| crystal | space group | case | functional | cell volume per atom [A^3/atom] | observed |
|---|---|---|---|---|---|
| InGaO3 | Cmc21 | - | SevenNet-l3i5+D3(BJ) (machine-learned potential) | 12.8 | InGaO3 (P63/mmc): volume = 11.42 Å³/atom (diffraction) |
| Al2Ag2Mg | C2/m, #12 | at 1.5 GPa | DFT-PBEsol | 16.9 | - |
| B1 cadmium(II) sulfide | - | +1% biaxial strain in the (110) plane | DFT-r2SCAN | 20.5 | unstrained CdS (F-43m): volume = 24.81 Å³/atom (diffraction) |
| InRh3 | P6_3/mmc, #194 | - | r²SCAN+SOC | 15.1 | - |
| Cu5Ag | P2/m | - | N12 | 12.6 | - |
| Lu2PbI2 | R-3m | - | r²SCAN+D3(BJ) | 33.8 | - |
| ZnPb2S3 | Immm, #71 | - | MACE-MPA-0 (machine-learned potential) | 23.5 | - |
| Nb5VMo2 | C2 | -3% uniaxial strain along [100] | DFT-r2SCAN | 16.7 | - |